Calculated properties

Crystal	Space group	Method	V/N [Å3/atom]	observed
CsPbBr$_{2}$I	Amm2	GGA-PBEsol	43.1	-
Sc2O3	C2/m	MACE-MPA-0 (machine-learned potential)	12.4	Sc2O3 (Ia-3): volume = 11.80 Å³/atom (diffraction)
In$_{4}$N$_{3}$Sb	Pmm2	GGA-PBEsol	18.9	-
PtSi	P2$_{1}$3	GGA-PBEsol	14.7	PtSi (Pnma): volume = 14.79 Å³/atom (diffraction)